Computed values

tetragonal In12NiCo (I4/mmm, No. 139), (110) plane strained biaxially by +0.75%
functional: PBEsol
cell volume per atom: 22.8 Å³ per atom

hexagonal GaMnHfC (P-6m2, No. 187), FM ordering
functional: r2SCAN
remark: doubtful
cell volume per atom: 13.8 Å³ per atom

tetragonal Ga6ScY (P4/mmm, No. 123)
functional: PET-MAD-S 1.6 (machine-learned potential)
cell volume per atom: 18.1 Å³ per atom

tetragonal CuCoTi (I4mm, No. 107), under an applied pressure of 2.5 GPa
functional: EAM (force field)
remark: doubtful: it relaxed to a cell whose proportions differ from the given one's by over 8%
cell volume per atom: 13.2 Å³ per atom

SnPbMg2Se2Te2 (P3m1)
functional: HSE06
cell volume per atom: 32.0 Å³ per atom

orthorhombic Cd3Be2Se4Te (Imm2, No. 44)
functional: HSE06
cell volume per atom: 24.9 Å³ per atom

tetragonal SnNiCa (P4/nmm, No. 129), under uniaxial strain of -2% in the [001] direction
functional: r2SCAN
cell volume per atom: 22.2 Å³ per atom

monoclinic Se2S (P2_1, No. 4), (001) plane strained biaxially by -2.4%
functional: rev-vdW-DF2
remark: doubtful: it relaxed to a cell whose proportions differ from the given one's by over 8%
cell volume per atom: 24.6 Å³ per atom

orthorhombic ZnMg2S2Se (Cmc2_1, No. 36)
functional: MACE-MPA-0 (machine-learned potential)
cell volume per atom: 23.5 Å³ per atom

monoclinic SrO4 (P2/m, No. 10)
functional: rev-vdW-DF2
cell volume per atom: 14.8 Å³ per atom

orthorhombic GeCPb6 (Cmm2, No. 35)
functional: PBEsol
cell volume per atom: 33.8 Å³ per atom

tetragonal ZrCa2O2Se2 (I4/mmm, No. 139)
functional: r2SCAN
cell volume per atom: 19.2 Å³ per atom

cubic Zn5Sr (F-43m, No. 216)
functional: MS-PBEl
cell volume per atom: 19.1 Å³ per atom
experiment: Zn5Sr (Pnma): volume 19.59 Å³/atom (diffraction)

orthorhombic AlCo2Ti2 (Immm, No. 71)
functional: LDA
cell volume per atom: 13.0 Å³ per atom

monoclinic KCsNH5 (Cm, No. 8)
functional: r2SCAN
cell volume per atom: 18.1 Å³ per atom

Cu5Pb (C2/m)
functional: PBEsol
cell volume per atom: 13.7 Å³ per atom

monoclinic Mo6WNb2 (C2/m, No. 12)
functional: PBEsol
cell volume per atom: 15.8 Å³ per atom

monoclinic AlInY2N4 (C2/m, No. 12)
functional: PBEsol
cell volume per atom: 12.3 Å³ per atom

orthorhombic CuW4MoTa6 (Imm2, No. 44)
functional: HSE06
cell volume per atom: 16.5 Å³ per atom

tetragonal BiZnNa (P4/nmm, No. 129)
functional: r2SCAN
cell volume per atom: 25.7 Å³ per atom

Ni2InBi3 (Amm2)
functional: r2SCAN
cell volume per atom: 23.1 Å³ per atom

MoB (I41/amd)
functional: PET-OMat-S (machine-learned potential)
cell volume per atom: 10.4 Å³ per atom
experiment: volume 10.23 Å³/atom (diffraction)

tetragonal Cu2RuO5 (I4mm, No. 107)
functional: rev-vdW-DF2
cell volume per atom: 16.7 Å³ per atom

trigonal Cu5In4Co (P3m1, No. 156)
functional: SOGGA
cell volume per atom: 16.2 Å³ per atom

V7AlN2 (Fm-3m)
functional: BLYP
cell volume per atom: 12.6 Å³ per atom

cubic KSbF6 (Fm-3m, No. 225), under uniaxial strain of +1.5% in the [001] direction
functional: LDA
cell volume per atom: 21.4 Å³ per atom

NiNb2Se6 (C2/m)
functional: rVV10
cell volume per atom: 22.5 Å³ per atom

orthorhombic Hg3Cd2S2Te3 (Imm2, No. 44), under an applied pressure of 6 GPa
functional: PBEsol
cell volume per atom: 22.6 Å³ per atom

orthorhombic SnPb3SeTe2S (Pmm2, No. 25), (001) plane strained biaxially by +1.6%
functional: PET-OMAD-S (machine-learned potential)
cell volume per atom: 30.4 Å³ per atom

tetragonal SnMn8 (I4/mmm, No. 139), under uniaxial strain of +2% in the [001] direction
functional: PET-OMat-S (machine-learned potential)
cell volume per atom: 11.9 Å³ per atom

orthorhombic HgInLaSe3 (Cmcm, No. 63)
functional: PET-OMat-S (machine-learned potential)
cell volume per atom: 30.5 Å³ per atom

hexagonal Al23V4 (P6_3/mmc, No. 194)
functional: PBEsol
cell volume per atom: 15.8 Å³ per atom